Calculated properties

Compound & Symmetry & System & Theory & Remark & Atomic volume [Å³ per atom] & measured \\
\hline
SiPdGe & P31m & - & PET-OMAD-S (machine-learned potential) & - & 16.0 & - \\
In6NAs5 & P3m1 & - & DFT-PBE & - & 27.5 & - \\
Ba$_2$CeZrO$_6$ & P4/mmm & +1.2% uniaxial strain along [110] & SevenNet-0 (machine-learned potential) & - & 16.7 & - \\
hexagonal diamond Si & P6$_3$/mmc & +1.2% biaxial strain in the (0001) plane & SCC-DFTB (tight binding) & - & 20.8 & unstrained Si (Fd-3m): volume = 20.02 Å³/atom (298 K, diffraction) \\
Sc$_2$GaAlO$_6$ & Cm & -2% uniaxial strain along [010] & DFT-r2SCAN & - & 10.8 & - \\
MgBe2H6 & C222 & - & PET-MAD-S 1.6 (machine-learned potential) & - & 11.1 & - \\
In2PAs & P-4m2 & - & LAK & - & 28.2 & - \\
In$_3$GaP$_4$ & P-43m & - & PBE+D3(BJ) & - & 24.2 & - \\
GaBNP & P-6m2 & - & PBE+D3 & - & 15.6 & - \\
Be$_3$MnCoZn$_3$ & P-4m2 & - & DFT (LDA) & - & 10.2 & - \\
antifluorite Mg$_2$Pb & - & - & DFT-r2SCAN & - & 26.4 & volume = 26.62 Å³/atom (diffraction) \\
γ′-Ni$_3$Ga & - & - & MACE-MPA-0 (machine-learned potential) & - & 11.5 & - \\
TiTaCo$_3$Al$_3$ & Pmm2 & - & MACE-MPA-0 (machine-learned potential) & - & 13.6 & - \\
Fe$_2$Pt$_3$Ni$_3$ & P4mm & - & DFT-PBEsol & - & 12.6 & - \\
Cd$_2$InPO$_2$ & I4/mmm & - & MACE-MPA-0 (machine-learned potential) & - & 17.8 & - \\
Li$_2$NbOsO$_6$ & R3 & -0.8% biaxial strain in the (0001) plane & DFT-PBEsol & doubtful & 10.2 & - \\
Ca$_2$Pb$_3$Sn$_3$ & P-4m2 & -1.5% biaxial strain in the (001) plane & PET-OMAD-S (machine-learned potential) & - & 27.0 & - \\
MgZn$_3$S$_4$ & Pm-3m & - & DFT (LDA) & - & 16.0 & - \\
HgZnGaAs2 & P2/m & - & PET-OMAD-S (machine-learned potential) & - & 20.7 & - \\
Mo2SSe3 & P-6m2 & - & PET-OMAD-S+D3(BJ) (machine-learned potential) & - & 18.0 & - \\
Ca3CdF8 & Pm-3m & - & DFT-PBE & - & 14.0 & - \\
NbTaTi$_2$Si$_4$ & Pmmm & - & DFT-r2SCAN & - & 15.1 & - \\
cubic CsPbBr3 & Pm-3m & - & DFT-PBEsol & - & 40.3 & volume = 40.45 Å³/atom (diffraction) \\
Hf$_2$SnSiO$_8$ & I-4m2 & +1.5% biaxial strain in the (001) plane & DFT-PBE & - & 12.4 & - \\
TaMoN$_2$ & P3m1 & - & PET-OMAD-S (machine-learned potential) & - & 12.2 & - \\
Ni3GeSi2 & Pm & - & DFT (LDA) & - & 11.5 & - \\
YLuV$_2$O$_8$ & I-4m2 & - & PET-OMAD-S+D3(BJ) (machine-learned potential) & - & 12.8 & - \\
CoPtNi$_2$Si$_4$ & Pm & - & GFN1-xTB (tight binding) & doubtful: it relaxed to a cell whose proportions differ from the given one's by over 8% & 14.0 & - \\
Ga$_2$Al$_2$PSb$_3$ & Pm & +0.75% biaxial strain in the (001) plane & PBE+D3 & - & 27.6 & - \\
GeBi$_3$SbTe$_7$ & P3m1 & - & rVV10 & - & 34.4 & - \\
In4AlN3P2 & R3m & - & DFT-PBE & - & 18.6 & - \\
TiVCo$_2$Si$_2$ & Pmc2$_1$ & +2.4% uniaxial strain along [001] & PET-OMat-S (machine-learned potential) & - & 12.6 & - \\